DFT results

DFT-LDA predicts that GeSi2 (space group I-4m2) has a volume of 20.2 Å^3/atom.

rev-vdW-DF2 gives Ni2PAsSe6 (space group Cm, monoclinic) (-1.2% (001) biaxial strain) a volume of 20.6 Å^3/atom.

GGA-PBE gives TiFePd (space group Imma, orthorhombic) (remark: doubtful) a volume of 14.9 Å^3/atom.

GGA-PBEsol predicts that GeSSe (space group Cc, monoclinic) has a volume of 25.1 Å^3/atom.

GGA-PBEsol gives ordered In0.5Al1.5O3 (space group R3, rhombohedral) a volume of 9.5 Å^3/atom.

GGA-PBEsol gives SrAl2PbO6 (space group P4/mmm, tetragonal) (at a pressure of 12 GPa) a volume of 10.1 Å^3/atom.

GGA-PBEsol predicts that ordered Zr0.5Ti0.5S2 (space group I-4m2, tetragonal) has a volume of 21.1 Å^3/atom.

GGA-PBEsol gives ordered ZnS0.5Se0.5 (space group P-6m2, hexagonal) (at a pressure of 4 GPa) a volume of 16.6 Å^3/atom.

rev-vdW-DF2 predicts that AuBiF4 (space group Cmmm, orthorhombic) has a volume of 19.2 Å^3/atom.

r²SCAN predicts that ordered Ge0.625Si0.375 (space group P3m1, trigonal) has a volume of 21.7 Å^3/atom.

GGA-PBEsol predicts that In2Ga2As3Sb (space group P3m1, trigonal) has a volume of 26.9 Å^3/atom.

rSCAN gives Ag3Sb (space group P63/mmc, hexagonal) a volume of 21.0 Å^3/atom. Experimentally, Ag3Sb (Pmm2) has a volume of 18.69 Å³/atom (diffraction).